Calculated properties

ordered Mg0.5Zn0.5O (010) surface (Cm), film 4.9 angstroms in thickness / PBE0@PBE / calculated direct band gap: 4.671 eV; vs experiment: Mg0.5Zn0.5O (alloy, P63mc): band gap = 4.5 eV (film)
AlHf (11-20) surface (P-6m2), film 10.7 angstroms in thickness / r2SCAN+D3(BJ)-ATM / electron work function: 3.27 eV
rocksalt SnTe (001) surface, film 6.3 angstroms in thickness / SCAN / IP: 3.80 eV
Sb2Se3 (Pnma), isolated sheet, 2L / HSE06@PBE / calculated E_gap: 1.20 eV; vs experiment: bulk Sb2Se3 (orthorhombic, Pnma): band gap = 1.2 eV (0 K, approximate)